Simulation summary

compound, space group, system, theory, remark, result, measured
BaSn3O4, P-62c, -, PBEsol+D3(BJ), doubtful: it includes the strain energy of another functional's geometry, energy of formation -1.8 eV per atom, -
ZrBi2Sb, Cmc2_1, -, HSE06, -, density of states within about 0.2 eV of the Fermi level 0.467 states/eV per atom; shear modulus (Hill average) 40.10 GPa; Young's modulus (Hill average) 101.5 GPa; Poisson's ratio (Hill average) 0.265; longitudinal speed of sound in a polycrystal 3.565 km/s; transverse speed of sound in a polycrystal 2.016 km/s, -
MnNi5Fe2, I4/mmm, -, PET-OMat-S (machine-learned potential), -, elastic constant C44 123.8 GPa; Poisson's ratio (Hill average) 0.285; longitudinal speed of sound in a polycrystal 5.765 km/s; transverse speed of sound in a polycrystal 3.163 km/s; elastic Debye temperature 468.8 K, -
beta-O, R-3m, -2% biaxial strain in the (0001) plane, rVV10, doubtful, hole mass (harmonic mean over directions) 3.884 m_e, -
Y2Se3, R-3, -, PBEsol, -, energy of formation -1.9 eV per atom, -
SiSe2, P6_3/mmc, -, RPA@r2SCAN, doubtful: it includes the strain energy of another functional's geometry, energy relative to the I-42d structure 575.9 meV/atom, -
HfSnSe2Te2, P3m1, -, MGGAC, "doubtful: the average over energy may be far from the value at the Fermi level itself, and can even change the other way", density of states within about 0.4 eV of the Fermi level 0.116 states/eV per atom, -
InSiTe3, P-31m, -, r2SCAN+D3(BJ), -, computed smallest direct gap 0.958 eV, -
LaLuH2O2S2, Pm, -, BLYP, doubtful, hole mass (harmonic mean over directions) 0.571 m_e, -
ZrIrSi, Pnma, -, rev-vdW-DF2, -, computed band gap 0.0 eV, "band gap 0 eV (a metal, no gap)"
NaBaSrO6At, F-43m, -, r2SCAN, -, computed band gap 1.7 eV, -
CrRePt6, P4/mmm, -, PET-OMat-S (machine-learned potential), without LO-TO splitting, top optical phonon 203 cm⁻¹, -
Zr4FeNiAs2, Pm, -, PBEsol, -, energy of formation -0.8 eV per atom, -
CaCoNiSi2, P42/mmc, -, HSE06, doubtful: it includes the strain energy of another functional's geometry, energy of formation -0.5 eV per atom, -
MgSc3Ru6Ni2, R3m, -, PET-OMat-S (machine-learned potential), -, bulk modulus 171 GPa, -
Zr3Pd4Si4, Immm, -, PBEsol, -, volume 16 Å³ per atom, -